Computed values

formula & space group & theory & ΔH$_{f}$ [eV atom⁻¹] & lab value \\
\hline
UNiSb & F-43m & PBE & -0.32 & - \\
AcNaS$_{2}$ & I4$_{1}$/amd, tetragonal & HSE06 & -2.02 & - \\
MgAl2S4 & Pnma & HSEsol & -1.38 & - \\
Bi$_{9}$Na$_{11}$ & I4/m, tetragonal & r²SCAN & -0.38 & - \\
Gd$_{2}$BaO$_{2}$F$_{4}$ & P$\bar{3}$m1, trigonal & PBE & -3.77 & - \\
ε-iron oxyhydroxide & - & r²SCAN+rVV10 & -1.48 & FeO(OH) (goethite, Pnma): formation enthalpy = -562.6 kJ/mol (298.15 K) \\
Fe$_{2}$Mn$_{4}$Cs$_{3}$Sb$_{6}$ & C2/m, monoclinic & r²SCAN & -0.34 & - \\
ScLaOS$_{2}$ & P2$_{1}$/m, monoclinic & r²SCAN+rVV10 & -2.95 & - \\
YbBa$_{2}$Cl$_{6}$ & P$\bar{3}$m1, trigonal & r²SCAN+rVV10 & -2.87 & - \\
potassium copper trichloride & P2$_{1}$/c, monoclinic & PBE & -1.15 & formation enthalpy = -667 kJ/mol, or -1.38 eV/atom (single crystal, 298.15 K) \\
FeCaF$_{6}$ & P2$_{1}$, monoclinic & r²SCAN+U & -2.90 & - \\
cesium cadmium bromide & P6$_{3}$/mmc, hexagonal & r²SCAN+rVV10 & -1.50 & formation enthalpy = -743 kJ/mol (powder, 298.1 K, solution calorimetry) \\
E-phase NiTiSi & - & PBE & -0.85 & - \\
Sr3TeS2 & P-3m1 & r²SCAN & -2.29 & - \\
double perovskite IrCoSr$_{2}$O$_{6}$ & C2/m, monoclinic & r²SCAN+U & -2.03 & - \\
Ni$_{4}$ZnGeO$_{8}$ & F$\bar{4}$3m, cubic & r²SCAN+U & -1.35 & - \\